Calculated properties

We ran r2SCAN on Cs3RbOI2 (Immm) (remark: doubtful) and found that its directionally averaged hole effective mass (harmonic mean) is 1.101 mₑ.
We ran PBEsol on CoAlNO (Pmc21) (remark: not the ground state) and found that its electronic density of states near the Fermi level (within about 0.2 eV) is 0.745 states/eV per atom, its spin polarisation near the Fermi level is -48.57 % and its largest local magnetic moment (spin contribution) is 2.406 μ_B.
When orthorhombic C5H3I2N (Fmm2) (+1.5% [100] uniaxial strain) is calculated with vdW-DF-cx, the calculated minimum vertical band gap is 3.441 eV.
When rhombohedral Pb4SnS2Se3 (R-3m) (biaxially strained by -2% in the (0001) plane) is calculated with r2SCAN, the unit cell dimension a is 4.203 Å, the lattice parameter c is 53.61 Å, the density is 7.582 g cm⁻³, the mean NN distance is 2.990 Å, the minimum first-shell distance around Pb is 2.977 Å and the longest center-to-vertex distance in the Pb coordination polyhedron is 3.065 Å.
When hexagonal MgCdZnTe3 (P63mc) is calculated with PBEsol, the volume is 32 Å³/atom.
When RhCuAl4 (C2/m) is calculated with HSE12s, the electronic density of states near the Fermi level (within about 0.2 eV) is 0.231 states/eV per atom.
We ran PET-OMat-S (machine-learned potential) on orthorhombic Zr2IrSi2 (Immm) and found that its incompressibility is 173 GPa.
We ran PBEsol on monoclinic Fe2Pd5Ni3 (C2/m) and found that its volume is 13 Å³/atom.
When SrCd5Bi4 (P-3m1) (-1% uniaxial strain along [11-20]) is calculated with HSE06, the electronic density of states near the Fermi level (within about 0.2 eV) is 0.181 states/eV per atom.
We ran HSE06 on Fe5B2 (Cmmm) and found that its magnetization M is 1.8 μB/atom.
When Mg (Im-3m) is calculated with PBEsol, the electronic density of states near the Fermi level (within about 0.2 eV) is 0.418 states/eV per atom, the mean Fermi speed is 10.99 10⁵ m/s, the stiffness matrix element C11 is 35.45 GPa, the stiffness matrix element C12 is 38.64 GPa and the stiffness matrix element C44 is 32.21 GPa.
We ran PBEsol on tetragonal Hf3TaTi4 (P4/mmm) (using the Hf3TaMn4 cell parameters) and found that its electronic density of states near the Fermi level (within about 0.2 eV) is 1.369 states/eV per atom.
We ran PET-OMat-S (machine-learned potential) on tetragonal LiYO2 (P4/nmm) and found that its volume is 13 Å³/atom. In the lab, LiYO2 (P21/c) shows a volume of 12.87 Å³/atom (diffraction).
We ran optB88-vdW on monoclinic LaTaO4 (P21/c) (remark: doubtful: it includes the strain energy of another functional's geometry) and found that its E − E(Pbca) is -23.72 meV per atom.
We ran r²SCAN+rVV10 on PO2 (P21/c) and found that its directionally averaged hole effective mass (harmonic mean) is 1.760 mₑ.
When CB4Cl6O (R3m) is calculated with r²SCAN+D3(BJ), the lowest Γ-point phonon frequency excluding acoustic modes (imaginary reported as negative) is 34.13 1/cm.
We ran r2SCAN on orthorhombic Sc2S3 (Fddd) and found that its median optical excitation energy is 4.836 eV.
When triclinic Cu3As2O8 (P-1) (-1.5% [100] uniaxial strain) is calculated with r2SCAN (remark: not the ground state), the volume is 12 Å³/atom. In experiments on unstrained Cu3As2O8 (P21/c), the volume is 11.89 Å³/atom (diffraction).
When orthorhombic Y4BiTe3 (Fmmm) is calculated with r2SCAN, the electronic density of states near the Fermi level (within about 0.4 eV) is 0.508 states/eV per atom.
When hexagonal Ni2Cu2InSb (P-6m2) is calculated with SOGGA, the volume is 14 Å³/atom.
We ran r²SCAN-L on tetragonal TiNi2Pt (P4/mmm) (remark: doubtful: it includes the strain energy of another functional's geometry) and found that its ΔHf is -0.6 eV atom⁻¹.
We ran rVV10 on SnTe2 (Pa-3) (started as pyrite) and found that its incompressibility is 31 GPa.
We ran LDA on Cs2PbHgCl6 (Fm-3m) (-2.4% uniaxial strain along [111]) and found that its calculated E_gap is 1.0 eV.
When orthorhombic WCoNi6 (Fmmm) is calculated with HSE06 (remark: doubtful), the volume is 11 Å³/atom.
When C4H5NO4S (P-1) is calculated with MACE-MPA-0+D3(BJ) (machine-learned potential), the volume is 11 Å³/atom. When it is measured, the volume is 10.29 Å³/atom (150 K, diffraction).
When rhombohedral Ta6Pd7 (R-3m) (using the Ta6Ni7 cell parameters) is calculated with PBEsol, the electronic density of states near the Fermi level (within about 0.4 eV) is 0.770 states/eV per atom, the Hill shear modulus is 162.6 GPa, the Hill-averaged Young's modulus is 438.4 GPa, the stiffness matrix element C11 is 789.1 GPa, the stiffness matrix element C12 is 369.9 GPa and the stiffness matrix element C13 is 317.9 GPa.
When monoclinic Ge2ZrTiO6 (Pm) is calculated with MS1, the directionally averaged hole effective mass (harmonic mean) is 1.683 mₑ.
We ran r2SCAN on monoclinic Co3Pt2Cu (C2/m) and found that its volume is 13 Å³/atom.
We ran r²SCAN+rVV10 on scheelite HfGeO4 and found that its strong-absorption onset (α = 10 μm⁻¹) is 5.321 eV, its R at 589 nm is 12.54 %, its index of refraction n for 589 nm light is 2.097, its absorption index k at 589 nm is 0.000, its index of refraction n for 193 nm light is 2.658 and its absorption index k at 193 nm is 0.418.
When hcp Kr (1.5 GPa) is calculated with PET-OMat-S+D3(BJ) (machine-learned potential), the volume is 39 Å³/atom.
We ran PBEsol+DMFT on monoclinic TiZrV2Se8 (P2/m) (1 GPa) and found that its largest long-lived d-shell local moment in the paramagnetic state is 0.907 μ_B, its maximum instantaneous local moment of a d shell is 1.991 μ_B and its mass enhancement m*/m is 1.813.
When tetragonal In2GaPSb2 (I-4m2) is calculated with MACE-MPA-0 (machine-learned potential), the ΔHf is -0.2 eV atom⁻¹.